DFT (r2SCAN) gives FeK3O2 (space group P41212, no. 92) a largest atomic moment of 2.50 μB, a magnetisation of 0.00 T and a lead of parallel spins over the best other order of -6 meV per magnetic atom. DFT (r2SCAN) predicts that V2BiNaO6 (space group P4mm, no. 99) has a largest atomic moment of 0.79 μB, a magnetisation of 0.21 T, a size of the spin polarisation at Fermi level of 100 % and a lead of parallel spins over the best other order of 5.8 meV per magnetic atom. r2SCAN+U predicts that Tc2MnSrO6 (space group Pmc21, no. 26) has a largest atomic moment of 4.26 μB, a magnetisation of 0.00 T and a lead of parallel spins over the best other order of -4.2 meV per magnetic atom. r2SCAN+rVV10 predicts that VCl2 (space group P-31c, no. 163) has a largest atomic moment of 2.40 μB, a magnetisation of 0.00 T and a lead of parallel spins over the best other order of -113.5 meV per magnetic atom. hybrid DFT (HSE06) predicts that FeTlO2 (space group I-42d, no. 122) has a largest atomic moment of 3.72 μB, a magnetisation of 0.00 T and a lead of parallel spins over the best other order of -318 meV per magnetic atom. r2SCAN+rVV10 gives FeCuCs2Br6 (space group I4/mmm, no. 139) a largest atomic moment of 3.81 μB, a magnetisation of 0.00 T and a lead of parallel spins over the best other order of -107 meV per magnetic atom. DFT (r2SCAN) gives FeBaO3 (space group R3m, no. 160) a largest atomic moment of 3.57 μB, a magnetisation of 0.00 T and a lead of parallel spins over the best other order of -27 meV per magnetic atom. When FeBaO3 (cubic perovskite, Pm-3m) is measured, the saturation moment per atom is 0.7 μB (powder, in a saturating field, magnetisation). r2SCAN+U gives WFeCs3O5 (space group Cmc21, no. 36) a largest atomic moment of 2.56 μB, a magnetisation of 0.00 T and a lead of parallel spins over the best other order of -102 meV per magnetic atom. DFT-PBE gives CoFe2B (space group Pna21, no. 33) a largest atomic moment of 2.30 μB, a magnetisation of 1.65 T, a size of the spin polarisation at Fermi level of 27 % and a lead of parallel spins over the best other order of 116 meV per magnetic atom. DFT (r2SCAN) gives CmB6 (space group Pm-3m, no. 221) a largest atomic moment of 6.70 μB, a magnetisation of 0.00 T, a size of the spin polarisation at Fermi level of 0.0 % and a lead of parallel spins over the best other order of -24 meV per magnetic atom. DFT-PBE predicts that Co11Ce3B4 (space group P6/mmm, no. 191) has a largest atomic moment of 1.44 μB, a magnetisation of 0.23 T and a size of the spin polarisation at Fermi level of 58 %. Experimentally, it has a saturation moment per atom of 0.271 μB (20 K, neutron diffraction). DFT (r2SCAN) predicts that KIrP2O8 (space group C2/m, no. 12) has a largest atomic moment of 0.71 μB, a magnetisation of 0.00 T and a lead of parallel spins over the best other order of -70 meV per magnetic atom.